Computed values

According to r²SCAN+rVV10, Tl4SnSe3 [I4/mcm] has a volume per atom of 27.8 Å³/atom.
According to DFT-r2SCAN, Au₂Ga [P2₁/m] has a volume per atom of 18.4 Å³/atom. Experiment gives Au2Ga (Cmc21) a volume of 16.81 Å³/atom (diffraction).
According to DFT-r2SCAN, SrCa2V2O8 [R-3m] has a volume per atom of 13.1 Å³/atom.
According to DFT-r2SCAN, SrYbH2Cl2 [P4mm] has a volume per atom of 17.8 Å³/atom.
At the DFT-r2SCAN level, HfTi2NiPd3As4 [Pm] shows a volume per atom of 16.6 Å³/atom.
According to DFT-r2SCAN, BaCa2Mg3 [P4/mmm] has a volume per atom of 34.6 Å³/atom.
At the DFT-r2SCAN level, Al₂Fe₁₅Y₂ [R3̄m] shows a volume per atom of 14.0 Å³/atom.
According to DFT-r2SCAN, Y2NiPd3Al4 [P-4m2] has a volume per atom of 17.9 Å³/atom.